| Formula | Symmetry | Case | Theory | Result | experimental value |
|---|---|---|---|---|---|
| tetragonal Fe5Cs4O10 | I-4, no. 82 | - | r²SCAN+U | density 4.53 g/cm³; energy relative to competing phases 78 meV atom⁻¹; DOS at E_F 0.52 per eV per atom | - |
| orthorhombic ScCu2LuS4 | Pmc2_1, no. 26 | - | HSE06 | calculated minimum direct energy gap 2.48 eV | - |
| triclinic FeLaPbBaO6 | P1, no. 1 | - | HSE06 | largest atomic magnetic moment 4.00 μ_B; μ_0M 0.00 T; magnetic energy difference ΔE = E_other − E_FM (lowest-energy other order) -45 meV per magnetic atom | - |
| YPaSe4 | P2/m | - | r²SCAN+rVV10 | volume per atom 30.1 Å3/atom | - |
| hexagonal ZnPdGd | P-62m, no. 189 | - | r2SCAN | volume per atom 19.9 Å3/atom | - |
| rhombohedral GdCsSe2 | R-3m, no. 166 | - | r²SCAN+rVV10 | calculated energy band gap 2.18 eV | - |
| orthorhombic MnNaCsF5 | Amm2, no. 38 | - | r²SCAN+U | largest atomic magnetic moment 3.28 μ_B; μ_0M 0.00 T; magnetic energy difference ΔE = E_other − E_FM (lowest-energy other order) -39 meV per magnetic atom | - |
| monoclinic VRbP2S7 | C2, no. 5 | - | r²SCAN+rVV10 | heat of formation -0.77 eV/atom | - |
| LiCaBi | F-43m | - | PBE | calculated energy band gap 0.60 eV | - |
| NiMn3Fe4O12 | R32 | - | r²SCAN+U | heat of formation -1.72 eV/atom | - |
| orthorhombic HfCs2Te3 | Imma, no. 74 | spin polarisation off | PBE | heat of formation -1.02 eV/atom | - |
| hexagonal VCsCl3 | - | - | HSE06 | largest atomic magnetic moment 2.45 μ_B; μ_0M 0.00 T; magnetic energy difference ΔE = E_other − E_FM (lowest-energy other order) -109 meV per magnetic atom | ordered moment = 1.97 μB (for V, neutron diffraction) |
| tetragonal Cu3PtHo2Si4 | P-4m2, no. 115 | - | r2SCAN | density 8.71 g/cm³; DOS at E_F 0.289 per eV per atom | - |
| orthorhombic InAuCs2 | Cmcm, no. 63 | - | r2SCAN | heat of formation -0.23 eV/atom | - |
| Na4FeO4 | P-1 | - | r2SCAN | largest atomic magnetic moment 2.84 μ_B; μ_0M 0.00 T; magnetic energy difference ΔE = E_other − E_FM (lowest-energy other order) -7 meV per magnetic atom | ordered moment = 3.36 μB (for Fe, give or take 0.12, at 2 K, by neutron diffraction, on a powder) |
| La2MgO4 | I4/m | - | r²SCAN+U | heat of formation -3.30 eV/atom | - |